DFT results

- ScVAlC (P-6m2): PET-OMat-S (machine-learned potential) shear modulus (VRH average) 70.50 GPa, aggregate Young's modulus Y (VRH) 174.5 GPa, C11 202.1 GPa, C12 67.05 GPa, C13 63.61 GPa, C33 204.7 GPa
- antifluorite Mg2Pb, biaxially strained by -1.5% in the (001) plane: PBE (remark: doubtful: the k-mesh, or the interpolation on it, may be too coarse) electronic density of states near the Fermi level (within about 0.2 eV) 0.111 states/eV per atom
- PbBi2Se4, isolated sheet: revPBE+D3 ionization potential 5.94 eV
- tetragonal KLaTiO4 (I4mm): SevenNet-l3i5 (machine-learned potential) (remark: without LO-TO splitting) highest Γ-point phonon frequency 604 cm^-1
- hexagonal BaSrPt2O6 (P-6m2): PBEsol cell volume per atom 14.5 Å^3/atom
- monoclinic FeCoB (Cm): PBEsol formation energy from the elements -0.35 eV per atom
- trigonal NiAuCo2In2 (P3m1): rSCAN total magnetic moment per atom 0.42 μB per atom
- tetragonal MnFeNi6 (P4/mmm): MACE-MPA-0 (machine-learned potential) C44 129.6 GPa, Poisson's ratio (Hill) 0.284, longitudinal sound velocity vl (polycrystalline) 6.228 km/s, polycrystalline transverse sound velocity 3.419 km/s, elastic-constant Debye temperature TD 505.6 K
- triclinic SbAsP2 (P1): MACE-MPA-0+D3(BJ) (machine-learned potential) cell volume per atom 21.4 Å^3/atom
- Bi3Sb5 (R3m), -0.75% biaxial strain in the (0001) plane: MACE-MPA-0+D3(BJ) (machine-learned potential) cell volume per atom 31.7 Å^3/atom
- orthorhombic In3N2As (Imm2), biaxially strained by +2% in the (001) plane: PBEsol cell volume per atom 19.1 Å^3/atom
- tetragonal Ba2PbSnO6 (P4/mmm), biaxially strained by -1% in the (001) plane: r2SCAN (remark: doubtful) electronic density of states near the Fermi level (within about 0.2 eV) 0.017 states/eV per atom
- wurtzite GaAs, [11-20] axis strained uniaxially by +3.6%: GFN1-xTB (tight binding) (remark: without LO-TO splitting) highest Γ-point phonon frequency 213 cm^-1; vs expt.: GaAs (P63mc): highest zone-centre phonon = 267 cm⁻¹ (nanostructure, Raman scattering at room temperature)
- monoclinic CdMn2ZnTe4 (Cm), biaxially strained by +2% in the (001) plane: PBEsol cell parameter a 14.90 angstrom, b 4.523 angstrom, unit-cell parameter c 7.564 angstrom, calculated density 5.307 g/cm3, mean NN distance 2.695 angstrom, shortest bond length from Cd to its first coordination sphere 2.815 angstrom
- InF3 (Pm-3m), -2% biaxial strain in the (110) plane: HSE06@PBE computed VBM–CBM gap 5.90 eV; vs expt.: unstrained InF3 (R-3c): band gap = 8.2 eV
- orthorhombic Rb4Cl3Br (Pmmm): HSE06@PBE computed VBM–CBM gap 6.04 eV
- CrCl3, isolated sheet, biaxial in-plane strain ε = +3%: HSE06 electron affinity 4.61 eV
- orthorhombic HfTiSiGe (Pmm2): r2SCAN (remark: doubtful: it includes the strain energy of another functional's geometry) formation energy from the elements -0.47 eV per atom
- Li2NiAlO4 (C2/m), +1.5% biaxial strain in the (001) plane, other dimensions held: SevenNet-l3i5 (machine-learned potential) strain energy Es 3.110 meV atom⁻¹, direction-averaged in-plane stress σip (positive for tension) 3.844 GPa
- hexagonal Ru2B3 (P63/mmc), biaxially strained by -1% in the (0001) plane: PET-MAD-S 1.6 (machine-learned potential) strain energy Es 3.516 meV atom⁻¹, direction-averaged in-plane stress σip (positive for tension) -6.040 GPa
- trigonal Al8Se5S3 (P3m1): PET-OMat-S+D3(BJ) (machine-learned potential) formation energy from the elements -0.74 eV per atom
- tetragonal BaZnSbF (P4/nmm): SevenNet-0 (machine-learned potential) cell volume per atom 24.5 Å^3/atom; vs expt.: volume = 24.08 Å³/atom (293 K, diffraction)
- rhombohedral GaBP2 (R3m), biaxially strained by +1.6% in the (0001) plane: HSE06@PBE computed smallest direct gap 1.822 eV
- rhombohedral Ba2LaSbO6 (R-3), +2% biaxial strain in (0001), no Poisson relaxation: PBE (remark: without LO-TO splitting) highest Γ-point phonon frequency 634 cm^-1
- Mg17La2 (P63/mmc): PBE cell parameter a 10.36 angstrom, unit-cell parameter c 10.15 angstrom, calculated density 2.434 g/cm3, mean NN distance 3.053 angstrom, shortest bond length from La to its first coordination sphere 3.556 angstrom, longest La–X distance (X = first-shell neighbor) 4.009 angstrom; vs expt.: a = 10.36, c = 10.24 Å (hexagonal)
- tetragonal Li2CuFeO3 (P42/mnm): PBE+U cell parameter a 9.044 angstrom, unit-cell parameter c 3.669 angstrom
- monoclinic CdZnSe2 (Cm): r2SCAN cell parameter a 15.39 angstrom, b 4.152 angstrom, unit-cell parameter c 7.250 angstrom, calculated density 5.423 g/cm3, mean NN distance 2.507 angstrom, lattice angle β of the conventional cell 117.4 deg
- alpha-LiAlO2, 12 GPa: PBE static εr 9.8
- trigonal PbSiC2 (P3m1), -3% biaxial strain in (0001), no Poisson relaxation: HSE06@PBE computed smallest direct gap 1.263 eV
- YCl, isolated sheet, biaxial in-plane strain ε = -1.2%: PBE electronic density of states near the Fermi level (within about 0.2 eV) 1.487 states/eV per atom
- monoclinic Ge4SSe3 (Pm): rev-vdW-DF2 cell volume per atom 22.8 Å^3/atom
- Co2ZrSi2 (I4/mmm), -1.5% uniaxial strain along [001]: r2SCAN electronic density of states near the Fermi level (within about 0.2 eV) 0.462 states/eV per atom